How well do first-principles methods describe C10H14B2Cl4N2O4Pd (P-1)?

Volume. In the lab it is 11.42 Å³/atom (100 K, diffraction). Calculations give 11 Å³/atom with r2SCAN+rVV10.